Simulation summary

Q: What does HSE06@PBE give for a two-dimensional structure of GaSe (lattice parameters set to GaS values)?
A: The computed lowest direct bandgap is 3.714 eV.

Q: What does PW91 give for ordered Cd₀.₇₅Zn₀.₂₅Te (#8) (+3% (001) biaxial strain)?
A: The computed lowest direct bandgap is 0.514 eV.

As measured, WSeS (alloy, P63/mmc) has an optical gap of 1.77 eV (1 layer, micro-photoluminescence peak).
Task: estimate the PBE+D3(BJ) result for WSeS (P-3m1) (+1.2% uniaxial strain along [1-100]).
Answer: computed lowest direct bandgap 0.874 eV

Q: What does HSE06 give for Al4Se3S (P3m1) (+1% uniaxial strain along [11-20], other dimensions held)?
A: The computed lowest direct bandgap is 2.986 eV.

Task: estimate the PW91 result for Ba₂LaNbO₆ (#12) ((001) in-plane biaxial strain of -3.6%, no out-of-plane cell relaxation).
Answer: computed lowest direct bandgap 3.173 eV

Q: What does PW91 give for HfSiO₄ (#216)?
A: The computed lowest direct bandgap is 4.787 eV.

Task: estimate the HSE06@PBE result for ordered Ga₀.₅Al₀.₅N (#156) (-1% (0001) biaxial strain).
Answer: computed lowest direct bandgap 4.281 eV

Q: What does PBE0 give for ordered Sn₀.₅Ge₀.₂₅Si₀.₂₅ (#160)?
A: The computed lowest direct bandgap is 0.778 eV.

Measurements on unstrained Te (P3221) find a band gap of 0.33 eV.
Q: What does PBEsol give for Te-I (uniaxially strained by +1.6% along [1-100], zero transverse strain) (remark: doubtful: the gap is so narrow that the bands may be crossed or inverted)?
A: The computed lowest direct bandgap is 0.030 eV.

Task: estimate the HSE06@PBE result for PbPtF₆ (#166).
Answer: computed lowest direct bandgap 4.107 eV

Task: estimate the LDA result for ordered W₀.₅Mo₀.₅Te₂ (#187).
Answer: computed lowest direct bandgap 0.923 eV

Measurements on unstrained SiC (3C, F-43m) find a smallest direct gap of 6.0 eV (298 K).
Q: What does PBEsol give for 2H-SiC (P63mc) (-1.2% biaxial strain in the (10-10) plane)?
A: The computed lowest direct bandgap is 3.787 eV.